Computed values

Task: estimate the HSE result for half-Heusler MgAgSb.
Answer: calculated energy band gap 0.87 eV
Experimentally, MgAgSb (I-4c2) has a band gap of 0.16 eV (estimate from experiment).

Q: What does GGA-PBE give for Cs4RbAu5 (space group #83)?
A: The calculated energy band gap is 0.94 eV.

Q: What does G0W0 with spin-orbit coupling give for Cs2HfO3 (space group Cmcm)?
A: The calculated energy band gap is 6.22 eV.

Q: What does r2SCAN0 give for Cs2NaAl3F12 (space group #166)?
A: The calculated energy band gap is 10.90 eV.

Task: estimate the HSE result for chalcopyrite TlAgTe2.
Answer: calculated energy band gap 0.11 eV
Experimentally, TlAgTe2 (phase not stated) has a band gap of 0.6 eV.

Q: What does r²SCAN give for Zr4N3 (space group #166)?
A: The calculated energy band gap is 0.00 eV.

Q: What does HSE give for Cu2Ga4Te7 (space group #5)?
A: The calculated energy band gap is 1.39 eV.
Experiment gives Cu2Ga4Te7 (sphalerite, F-43m) an optical gap of 1.04 eV (300 K, absorption).

Task: estimate the r2SCAN+D4 result for (XeF5)(BF4) (space group #85).
Answer: calculated energy band gap 3.87 eV

Task: estimate the r²SCAN result for Mg2In (space group P-62m).
Answer: calculated energy band gap 0.00 eV
When Mg2In (P-62m) is measured, the band gap is 0 eV (a metal, no gap).

Task: estimate the HSE result for Ca(BrO3)2 (space group #43).
Answer: calculated energy band gap 5.96 eV

Task: estimate the HSEsol result for TlGaS2 (space group I-4m2).
Answer: calculated energy band gap 1.73 eV
As measured, TlGaS2 (C2/c) has a band gap of 2.45 eV (direct).

Q: What does r²SCAN give for antiperovskite MgNi3C?
A: The calculated energy band gap is 0.00 eV.
When MgNi3C (Pm-3m) is measured, the band gap is 0 eV (a metal, no gap).

Task: estimate the r²SCAN result for TaVN (space group #156).
Answer: calculated energy band gap 0.00 eV

Q: What does an optimally tuned hybrid with spin-orbit coupling give for Na2HgO2 (space group #139)?
A: The calculated energy band gap is 3.74 eV.

Task: estimate the r²SCAN result for L21 Pd2HfIn.
Answer: calculated energy band gap 0.00 eV
Experiment gives it a band gap of 0 eV (Heusler, a metal, no gap).

Task: estimate the r2SCAN+D4 result for IrTe6Br3 (space group #167).
Answer: calculated energy band gap 1.32 eV

Q: What does PBE0 give for BeP2O6 (space group #96)?
A: The calculated energy band gap is 8.73 eV.

Q: What does r2SCANh give for Be3As2 (space group I-42d)?
A: The calculated energy band gap is 1.34 eV.

Q: What does HSE give for Cs2KBiF6 (space group I4/m)?
A: The calculated energy band gap is 6.35 eV.

Q: What does GGA-PBE give for CeRuAg2 (space group #129)?
A: The calculated energy band gap is 0.00 eV.

Task: estimate the r²SCAN result for GdCuOSe (space group #129).
Answer: calculated energy band gap 1.76 eV

Task: estimate the HSE result for KAsF6 (space group #163).
Answer: calculated energy band gap 8.47 eV

Q: What does GGA-PBE give for YBC3 (space group Pbam)?
A: The calculated energy band gap is 0.00 eV.

Task: estimate the r²SCAN result for As (space group Cmce).
Answer: calculated energy band gap 0.19 eV
As measured, it has a band gap of 0.3 eV (orthorhombic, approximate, electrical gap, conductivity vs temperature).